Calculated properties

r²SCAN run on Fe4Al3 (space group I4/mmm, tetragonal) finished: shear modulus = 75 GPa, Young's modulus = 192 GPa
r²SCAN run on AgCuZnSnTe4 (space group I-4), no spin finished: density = 5.92 g/cm³, cohesive energy = 2.84 eV/atom
r2SCAN+D4 run on GeAs2Te4 (space group R-3m, rhombohedral) finished: density = 6.29 g/cm³, energy above competing phases = 32 meV/atom [experiment: density = 6.26 g/cm³ (trigonal, X-ray density)]
r2SCAN+U+rVV10 run on Mg2GeO4 (space group Fd-3m, cubic) finished: density = 4.41 g/cm³ [experiment: density = 4.389 g/cm³ (spinel, single crystal, 298 K)]
r2SCAN+rVV10 run on SrMg4Pd2 (space group P42/mnm, tetragonal) finished: shear modulus = 23 GPa, Young's modulus = 61 GPa
r2SCAN, with a whole hole run on Zn2GeS4 (space group I-42m, tetragonal), element: S, hole: whole finished: first inflection of the S K edge with a whole hole = 2470.9 eV, first peak of the S K edge with a whole hole = 2471.5 eV, cross-section at the first peak of the S K edge with a whole hole = 0.139 Mb, tallest peak of the S K edge with a whole hole = 2471.5 eV
HSEsol run on InAl31Si16Te16 (space group P2) finished: calculated band gap with spin-orbit coupling = 1.36 eV, density = 3.43 g/cm³, energy above competing phases = 44 meV/atom
HSEsol run on Eu2Si (space group Pnma, orthorhombic) finished: formation energy = -0.5 eV per atom
r2SCAN+rVV10 run on Hf6RuMo11O48 (space group Cm, monoclinic) finished: density = 5.03 g/cm³, energy above competing phases = 38 meV/atom, cohesive energy = 6.25 eV/atom
vdW-DF-cx run on 4H-SnSe2 finished: volume = 26 Å³ per atom [experiment: SnSe2 (P-3m1): volume = 25.73 Å³/atom (diffraction)]
r2SCAN+U run on CaLaFeSbO6 (space group P1, triclinic) finished: density = 5.94 g/cm³, energy above competing phases = 21 meV/atom
r²SCAN run on ZrCo3Ga2 (space group P-3m1, trigonal) finished: volume = 13 Å³ per atom
r2SCAN+rVV10 run on CuCdGaS3 (space group Cc, monoclinic) finished: bulk modulus = 77 GPa
r²SCAN run on Y2Co2Cu (space group Immm, orthorhombic), neutral Vac_Y finished: change of the net moment by a vacancy = 0.46 μB
r²SCAN run on NdScSi (space group I4/mmm, tetragonal), (001) slab finished: work function = 2.4 eV
r²SCAN run on Ti2NbMo2 (space group R-3m, rhombohedral), (01-18) slab finished: surface energy = 2.5 J/m²
r²SCAN run on RbCO (space group I4/mmm, tetragonal) finished: formation energy = -0.9 eV per atom
GGA-PBEsol run on Mo5B6 (space group Cmmm, orthorhombic) finished: volume = 10 Å³ per atom
r²SCAN run on ZnP2 (space group P41212), neutral Zn vacancy finished: change of the net moment by a vacancy = 2 μB
r2SCAN+rVV10 run on Al4GeC4 (space group P63mc, hexagonal), (10-10) slab (remark: a learned potential puts a cut that couldn't be used 0.61 J/m² lower) finished: semilocal electron affinity = 3.41 eV, semilocal ionisation energy = 4.54 eV
HSE run on InOsO4 (space group P21/c, monoclinic) finished: calculated least direct gap = 1.73 eV
r²SCAN run on Cu5Au6 (space group Immm, orthorhombic) finished: net magnetic moment = 0.0 μB per atom
r2SCAN+rVV10 run on RbAuPb3 (space group I4mm, tetragonal) finished: net magnetic moment = 0.0 μB per atom
r²SCAN run on PoO2 (space group Fm-3m), (311) surface finished: surface energy = 0.6 J/m²